Q: What does LAK give for tetragonal Hf2ZrSiO8 (I-4m2) (with the lattice vectors of Hf2TiSiO8)?
A: The electron band mass is 0.68 m0.

Q: What does SevenNet-l3i5 (machine-learned potential) give for InGa2AlS6 (R3)?
A: The C44 is 14.02 GPa, the Poisson's ratio (Voigt–Reuss–Hill average) is 0.387, the polycrystalline longitudinal elastic wave velocity vl is 5.204 km s⁻¹, the isotropic aggregate VS is 2.238 km s⁻¹ and the elastic Debye temperature θD is 279.9 K.

Q: What does PBEsol give for monoclinic Ba2BiTaO6 (C2/m) (remark: doubtful)?
A: The orientationally averaged effective hole mass (harmonic average) is 0.427 m0.

Q: What does CHGNet 0.3.0 (machine-learned potential) give for cubic ZrCoBi (F-43m) (+3% equibiaxial strain in (110))?
A: The V/N is 20.6 Å3/atom.

Task: estimate the MACE-MPA-0 (machine-learned potential) result for a two-dimensional crystal of InCl3.
Answer: mean 2D Young's modulus 15.90 N/m

Task: estimate the PBEsol result for orthorhombic Ta2NbC3 (Immm).
Answer: V/N 11.0 Å3/atom

Q: What does PBEsol give for tetragonal KO4Cl (I41/a)?
A: The orientationally averaged effective hole mass (harmonic average) is 4.607 m0.

Q: What does PBEsol give for rhombohedral CoFe (R-3m) (remark: doubtful)?
A: The DOS near EF (about ±0.2 eV) is 1.259 states/eV per atom and the spin polarization near EF is -35.14 %.

Q: What does GLLB-SC give for a two-dimensional crystal of HfZrS2Se2 (ε_biax = +2% in plane)?
A: The calculated direct gap Eg,dir is 1.927 eV.

Q: What does PET-OMat-S (machine-learned potential) give for MgPb (P63/mmc)?
A: The V/N is 28.5 Å3/atom.

Task: estimate the MACE-MPA-0 (machine-learned potential) result for hexagonal MoB2 (P63/mmc).
Answer: wavenumber of the lowest-lying optical phonon at the Brillouin zone centre (negative if imaginary) 102.2 cm-1

Q: What does PBEsol give for MgAl2O4 spinel (Fd-3m)?
A: The lattice parameter a is 8.106 Å, the ρ is 3.549 g/cm^3, the average distance from each atom to its closest neighbor is 1.926 Å, the min. Al–1NN distance is 1.923 Å and the distance from Al to its farthest first-shell neighbor is 1.923 Å.
Experiment gives it a = 8.083 Å (face-centred cubic) and a density of 3.6 g/cm³ (spinel, 296 K).

Task: estimate the HSE06@PBE result for alpha-quartz GeO2.
Answer: calculated direct gap Eg,dir 5.119 eV
As measured, it has a band gap of 6.6 eV (hexagonal, quartz type).

Q: What does PBE give for alpha-GaPO4 (P3121) (-1% equibiaxial strain in (0001)) (remark: doubtful)?
A: The orientationally averaged effective hole mass (harmonic average) is 8.166 m0.

Q: What does r2SCAN+rVV10 give for tetragonal Ti5AlI2 (I4/mmm) (uniaxial [001] strain of -3%) (remark: doubtful: the average over energy may be far from the value at the Fermi level itself, and can even change the other way)?
A: The DOS near EF (about ±0.2 eV) is 0.937 states/eV per atom.

Q: What does PET-OMAD-S (machine-learned potential) give for tetragonal TiHfCN (P4/mmm) (+1% equibiaxial strain in (001))?
A: The E_strained − E_unstrained is 4.206 meV atom⁻¹ and the mean in-plane stress σ∥ (positive = tensile) is 6.068 GPa.

Q: What does PBE+D3 give for orthorhombic Ca3PbF8 (Cmmm) (remark: doubtful: it includes the strain energy of another functional's geometry)?
A: The E_form is -3.57 eV atom⁻¹.

Task: estimate the PBEsol result for cadmoselite (CdSe).
Answer: V/N 28.3 Å3/atom
Experimentally, it has a volume of 28.05 Å³/atom (diffraction).

Task: estimate the PET-OMat-S+D3(BJ) (machine-learned potential) result for monoclinic ordered Ge0.5Sn2.5N4 (Pm).
Answer: E_form 0.12 eV atom⁻¹

Q: What does PBEsol give for a two-dimensional crystal of SnGeS2Se2 (+2% uniaxial strain along the shortest lattice vector)?
A: The calculated energy gap is 0.28 eV.

Q: What does PBE give for PtNi3Si4 (Cmc21)?
A: The DOS near EF (about ±0.4 eV) is 0.299 states/eV per atom.

Task: estimate the PBE result for Hf3Zr4In (Pmm2).
Answer: V/N 22.8 Å3/atom

Task: estimate the GFN1-xTB (tight binding) result for α-Ti (+2.4% equibiaxial strain in (0001)).
Answer: V/N 18.8 Å3/atom
When unstrained Ti (P63/mmc) is measured, the volume is 17.64 Å³/atom (diffraction).

Task: estimate the r²SCAN result for CrFePtNi (Pmm2) (+0.75% biaxial strain in the (100) plane).
Answer: DOS near EF (about ±0.4 eV) 0.787 states/eV per atom, spin polarization near EF -2.46 %, maximum spin magnetic moment on a single atom 3.171 μ_B, E_strained − E_unstrained 1.489 meV atom⁻¹ and mean in-plane stress σ∥ (positive = tensile) 2.704 GPa

Q: What does rev-vdW-DF2 give for trigonal FeWS3Se (P3m1) (at 1 GPa)?
A: The net magnetic moment μ is 0.28 Bohr magnetons per atom.

Q: What does Stillinger-Weber (force field) give for Hg2SSe (Cm)?
A: The V/N is 26.6 Å3/atom.

Task: estimate the PBEsol result for hexagonal ordered Sn0.5Ge0.5 (P-6m2) (+3% equibiaxial strain in (11-20)).
Answer: V/N 29.8 Å3/atom

Q: What does MACE-MPA-0 (machine-learned potential) give for rhombohedral InGaSbAs (R3m)?
A: The E_form is -0.14 eV atom⁻¹.

Q: What does MACE-MPA-0 (machine-learned potential) give for tetragonal ordered GaSb0.5As0.5 (P-4m2) (+3% equibiaxial strain in (100))?
A: The V/N is 27.8 Å3/atom.

Q: What does r2SCAN+rVV10 give for orthorhombic ordered Si1.5Ge0.5C (Imm2)?
A: The DOS near EF (about ±0.2 eV) is 0.124 states/eV per atom.

Task: estimate the SevenNet-0 (machine-learned potential) result for WSb2 (Fdd2).
Answer: V/N 22.7 Å3/atom

Q: What does rev-vdW-DF2 give for SnZnO2 (P4mm)?
A: The E_form is -1.27 eV atom⁻¹.